First-principles data

crystal, symmetry, system, functional, remark, result, lab value
ZrPtS4, #10, under biaxial strain of -3% in the (100) plane, PBE+rVV10L, doubtful, effective mass of electrons 0.64 m0, -
MgTiO3, P4mm, -, LDA, -, average volume per atom 12 Å3/atom, MgTiO3 (R-3): volume 10.25 Å³/atom (diffraction)
Ge3Si, #156, under biaxial strain of +1.5% in the (0001) plane, rSCAN, -, average volume per atom 23 Å3/atom, -
cubic perovskite KNiF3, -, -, PBEsol, -, net spin moment 0.0 μ_B/atom, -
Ag, #225, +3.6% uniaxial deformation along [110], LDA, -, longitudinal stress in uniaxial tension (+) or compression (−) 3.327 GPa, -
IrPtGe2, #31, -, r2SCAN, -, average volume per atom 16 Å3/atom, -
Nb4C3Hf, #194, under biaxial strain of +1.5% in the (0001) plane, PBEsol, -, average volume per atom 14 Å3/atom, -
Ba2ZrTiO6, #99, under biaxial strain of -3.6% in the (001) plane, PBEsol, -, calculated min. direct gap 2.382 eV, -
zincblende WC, -, -, PBE, -, D(E) averaged from about 0.2 eV below to about 0.2 eV above EF 0.522 states/eV per atom; ⟨vF⟩ 4.294 10⁵ m/s, -
InGa4AlN6, #8, under biaxial strain of +2% in the (010) plane, MS2, -, hole effective mass mh* harmonically averaged over directions 0.427 m0, -
In2BAlN4, #8, -, SevenNet-l3i5 (machine-learned potential), -, formation energy from the elements -0.3 eV per atom, -
alpha-TeO2, -, -, PBEsol, -, formation energy from the elements -1.1 eV per atom, formation enthalpy -78 kcal/mol (298 K)